Computed values

Calculations on hexagonal ZnNa6S4 (P6_3mc) with r2SCAN (on a learned potential's structures, which DFT didn't relax again where its forces were small, with any size correction from that potential's own relaxations) yield an activation barrier for sodium vacancy migration in three dimensions of 0.24 eV.
Calculations on dilute Hf in Rh (770 °C, −1.4 GPa) with PBEsol barriers and modes in the five-frequency model (remark: positive pressure is hydrostatic tension) yield a base-10 logarithm of the solute diffusivity D in cm²/s of -20.67.
With r2SCAN+rVV10, we obtain for L12 PbPd3 a cell volume per atom of 16.6 Å³/atom. In the lab, PbPd3 (Pm-3m) shows a volume of 16.16 Å³/atom (diffraction).
With r2SCAN, we obtain for rutile-type palladium(II) fluoride a ρ of 5.69 g cm⁻³, an energy relative to competing phases of -92 meV atom⁻¹ and a cohesive energy of 3.36 eV per atom. In the lab, it shows a density of 5.8 g/cm³ (tetragonal). In the lab, PdF2 (phase not stated) shows a cohesive energy of 3.46 eV per atom (heats of formation).
With r2SCAN+rVV10, we obtain for the (0001) surface of CsPd3Bi2 (P-3m1) an E_surf of 0.43 J/m2.
Calculations on SnS, doped with 10^19.7 cm⁻³ Tl, grown at 700 °C with anion share 0.9 with HSE (33% exact exchange) defect energies in mass action (remark: in holes, at the solubility limit) yield a doping limit in cm⁻³ (log10) of 20.22.
Calculations on interstitial He in tetragonal Cu4Nb5Si4 (I4/m) with r2SCAN yield a binding energy (BE) of one additional He atom of -4.01 eV, a partial atomic volume of a single added He atom of 4.1 Å³ and a Δμ_tot of the cell upon incorporation of a single He atom of 0.00 μ_B.
With PBEsol, we obtain for Si: the Si(001) surface with 1 Ga and 3 H added, structure 4d1b8b an energy relative to the starting structure of -0.70 eV.